First-principles data

Ba3SrTa2O9 (space group P-3m1, no. 164); DFT-HSE06; volume: 16 Å³/atom; vs measured: Ba3SrTa2O9 (P63/mmc): volume 16.34 Å³/atom (diffraction)
SmCd3 (space group P63/mmc); DFT-r2SCAN; formation energy: -0.4 eV/atom
As2SO4F4 (space group P-4, no. 81); r2SCAN+rVV10; formation energy: -1.7 eV/atom
V5IrSi2 (space group Pm); DFT-r2SCAN; net magnetic moment: 0.0 μB/atom
cubic Laves phase NbBe2; DFT-PBE; shear modulus: 104 GPa; Young's modulus: 254 GPa
Li2Ti3Ag5 (space group P4/nmm, no. 129); DFT-PBEsol; density: 6.94 g/cm³; states at Fermi level: 0.38 per eV per atom
Ni6As (space group R-3, no. 148); DFT-PBE; density: 9.02 g/cm³; cohesive energy: 4.58 eV/atom; states at Fermi level: 1.55 per eV per atom
Pd2HgSb2 (space group P21/m), no spin; r2SCAN+rVV10; shear modulus: 19.6 GPa; Young's modulus: 54.4 GPa
AgTe3 (space group P2_1/c, no. 14); DFT-r2SCAN; volume: 32 Å³/atom; vs measured: AgTe3 (R3m): volume 28.44 Å³/atom (diffraction)
(S2N2)(SF2)2 (space group P-1, no. 2); r2SCAN+D4; volume: 17 Å³/atom
LiFeCl3 (space group P6_3/mmc, no. 194); DFT-PBE; volume: 31 Å³/atom
CsKNaSb (space group P-3m1); DFT-PBE; volume: 43 Å³/atom
AuAsTe (space group P212121), compare: mixture; PBEsol against the same mixture; energy in PBEsol above the mixture of its competing phases: 34 meV per atom
FeOF (space group P1); r2SCAN+U; net magnetic moment: 0.0 μB/atom
CaMnO2 (space group C2/c, no. 15); a study of an altermagnet's splitting in HSE06 (with r2SCAN+U's k-mesh correction) (remark: from a coarse k-mesh); mean altermagnetic splitting in HSE06: 0.029 eV
RuSi4P4 (space group P1, no. 1); G₀W₀@r2SCAN, before the exciton; calculated band gap by G0W0, before the exciton: 1.97 eV
RhSn4 (space group P4/mmm, no. 123); DFT-r2SCAN; density: 7.82 g/cm³; cohesive energy: 3.85 eV/atom; states at Fermi level: 0.42 per eV per atom
SrCO3 (space group R3m); DFT-HSE06; calculated band gap: 6.3 eV
RbK3Pd2C4 (space group Pm, no. 6); r2SCAN+rVV10; volume: 24 Å³/atom
Ba3Tm4O9 (space group R32, no. 155); DFT-PBE (remark: 4f levels left out); calculated band gap: 3.4 eV
Gd3ONSe2 (space group C2/m, no. 12); DFT-r2SCAN; volume: 21 Å³/atom
elpasolite Cs2NaCeF6; r2SCAN+U; density: 4.62 g/cm³; energy above competing phases: 3 meV/atom
SrMn2AsF3 (space group I-4m2); DFT-r2SCAN; net moment per magnetic atom with spins free to turn: 0.00 μB
NaSrBi (space group P-62m, no. 189); DFT-PBE; calculated least direct gap: 0.19 eV
Ti8H9 (space group Fm-3m, no. 225); DFT-r2SCAN; formation energy: -0.4 eV/atom
ThPtGe (space group F-43m, no. 216); DFT-r2SCAN; formation energy: -1.1 eV/atom
Li7Si2O6(AsO4) (space group Pmn2_1, no. 31); DFT-r2SCAN; density: 2.79 g/cm³; energy above competing phases: 17 meV/atom; cohesive energy: 5.04 eV/atom
SrAcVTcO6 (space group P-1, no. 2); DFT-r2SCAN; density: 7.46 g/cm³; cohesive energy: 6.20 eV/atom
HgSiS3 (space group F222, no. 22); DFT-PBE; net magnetic moment: 0.0 μB/atom
LuAsO4 (space group I41/amd); DFT-PBE; volume: 13 Å³/atom; vs measured: volume 12.53 Å³/atom (diffraction)
Cr2RuGe (space group F-43m, no. 216); DFT-r2SCAN; density: 8.52 g/cm³; energy above competing phases: 86 meV/atom; cohesive energy: 4.38 eV/atom; states at Fermi level: 0.51 per eV per atom
TlBa2BiTe4 (space group C2/m, no. 12); DFT-r2SCAN; net magnetic moment: 0.0 μB/atom